PtAl2 in I4/mmm (under biaxial strain of -1% in the (001) plane) was studied in PET-OMat-S (machine-learned potential) (remark: without LO-TO splitting), where its highest zone-center phonon equals 425 cm-1.

Within DFT-LDA, HgCdSTe in P3m1 (in the HgZnSTe lattice) (remark: without LO-TO splitting) is found to have a highest zone-center phonon of 308 cm-1.

Ba3PbS4 in Pm-3m was studied in optB88-vdW (remark: without LO-TO splitting), where its highest zone-center phonon equals 193 cm-1.

Within r2SCAN meta-GGA, B2 RuSi (remark: without LO-TO splitting) is found to have a highest zone-center phonon of 237 cm-1.

Within GFN1-xTB (tight binding), Ge5Si in P2/m (remark: without LO-TO splitting) is found to have a highest zone-center phonon of 315 cm-1.

Within optB88-vdW, WS3 in Pm-3m (+2.4% biaxial strain in the (111) plane, other dimensions held) (remark: without LO-TO splitting) is found to have a highest zone-center phonon of 310 cm-1.

Within r2SCAN meta-GGA, α-Ti in P63/mmc ([0001]–[1-100] shear strain: +3.6%) (remark: doubtful: differences from other cells or methods may come from unequal k-meshes, smearings or other settings; without LO-TO splitting) is found to have a highest zone-center phonon of 175 cm-1.

Within DFT-LDA, SrMgGe in F-43m (remark: without LO-TO splitting) is found to have a highest zone-center phonon of 203 cm-1.

Within DFT (PBE), SnS2 in Fd-3m (remark: without LO-TO splitting) is found to have a highest zone-center phonon of 304 cm-1. In the lab, SnS2 (P-3m1) shows a highest zone-centre phonon of 339 cm⁻¹ (single crystal, room-temperature far-infrared reflectivity).

ordered Mg0.5Cd0.5Se in R3m was studied in DFT (PBE) (remark: without LO-TO splitting), where its highest zone-center phonon equals 268 cm-1.

Within r2SCAN meta-GGA, BiOBr in Pnma (+2.25% biaxial strain in the (001) plane, other dimensions held) (remark: without LO-TO splitting) is found to have a highest zone-center phonon of 509 cm-1.

TiSiC2 in P3m1 (+1% biaxial strain in the (0001) plane) was studied in DFT-LDA (remark: without LO-TO splitting), where its highest zone-center phonon equals 828 cm-1.

YScAlN3 in P3m1 was studied in r2SCAN meta-GGA (remark: without LO-TO splitting), where its highest zone-center phonon equals 681 cm-1.

Mg2AgPt in Fm-3m (pressurized to 8 GPa) was studied in DFT (PBEsol) (remark: without LO-TO splitting), where its highest zone-center phonon equals 318 cm-1.

Within DFT (PBEsol), ordered Cd0.5Zn0.5O in Pmc21 (remark: without LO-TO splitting) is found to have a highest zone-center phonon of 524 cm-1.

Ba3BPO3 in P63/mmc (+1% biaxial strain in the (0001) plane) was studied in DFT (PBEsol) (remark: without LO-TO splitting), where its highest zone-center phonon equals 1172 cm-1.

Within MACE-MPA-0 (machine-learned potential), Ti2Cd in I4/mmm (remark: without LO-TO splitting) is found to have a highest zone-center phonon of 265 cm-1.

zinc-blende AlAs in F-43m (+2.4% axial strain along [001] at fixed cross-section) was studied in DFT (PBE) (remark: without LO-TO splitting), where its highest zone-center phonon equals 337 cm-1. When unstrained AlAs (zinc blende, F-43m) is measured, the highest zone-centre phonon is 363 cm⁻¹ (Raman).

Within DFT (PBEsol), CaMg2As2 in P-3m1 (under biaxial strain of -0.8% in the (0001) plane) (remark: without LO-TO splitting) is found to have a highest zone-center phonon of 285 cm-1.

Within DFT (PBE), LaCu2InO4 in C2/m (under biaxial strain of +2% in the (001) plane) (remark: without LO-TO splitting) is found to have a highest zone-center phonon of 601 cm-1.

Within rVV10, ordered W0.5Mo0.5O3 in Pm (-1.2% [010] uniaxial strain) (remark: without LO-TO splitting) is found to have a highest zone-center phonon of 1002 cm-1.

Within SevenNet-0 (machine-learned potential), TaCo2 in Fd-3m (remark: without LO-TO splitting) is found to have a highest zone-center phonon of 311 cm-1.

γ-P3N5 (under biaxial strain of -1.2% in the (001) plane) was studied in DFT-LDA (remark: without LO-TO splitting), where its highest zone-center phonon equals 1185 cm-1.

Within PET-OMAD-S (machine-learned potential), CdHgSSe in R3m (+0.8% uniaxial strain along [0001]) (remark: without LO-TO splitting) is found to have a highest zone-center phonon of 254 cm-1.

ZrTiS2Se2 in P3m1 (under biaxial strain of -3% in the (0001) plane) was studied in PBE+D3(BJ) (remark: without LO-TO splitting), where its highest zone-center phonon equals 366 cm-1.

Within PET-OMat-S (machine-learned potential), TaSi2C3 in Cm (remark: without LO-TO splitting) is found to have a highest zone-center phonon of 1433 cm-1.

PtNiSi2 in Pmc21 (pressurized to 10 GPa) was studied in PET-OMAD-S (machine-learned potential) (remark: without LO-TO splitting), where its highest zone-center phonon equals 436 cm-1.

Within MACE-MPA-0 (machine-learned potential), SnCdZn2O4 in Pm (remark: without LO-TO splitting) is found to have a highest zone-center phonon of 495 cm-1.

Within DFT (PBE), ordered PbS0.5Se0.5 in R-3m (remark: without LO-TO splitting) is found to have a highest zone-center phonon of 184 cm-1.

ordered In0.5Al0.5N in P3m1 was studied in DFT (PBE) (remark: without LO-TO splitting), where its highest zone-center phonon equals 691 cm-1.

Cs4ClBr3 in Cmmm was studied in PET-MAD-S 1.6 (machine-learned potential) (remark: without LO-TO splitting), where its highest zone-center phonon equals 114 cm-1.

Within SevenNet-l3i5+D3(BJ) (machine-learned potential), InAlO3 in R3m (+0.8% [0001] uniaxial strain) (remark: without LO-TO splitting) is found to have a highest zone-center phonon of 634 cm-1.